{"compound": "Sr3Ru2O7", "space_group": "Ccce", "method": "r²SCAN", "volume [Å³/atom]": 13, "observed": "Sr3Ru2O7 (I4/mmm): volume = 12.96 Å³/atom (diffraction)"}
{"compound": "Pt7Rh2", "space_group": "P-31m", "method": "r²SCAN", "mass per unit volume [g cm⁻³]": 19.24, "ΔE vs. competing phases [meV/atom]": 10, "cohesive energy [eV/atom]": 5.64, "total density of states (TDOS) at E_F [per eV per atom]": 1.17}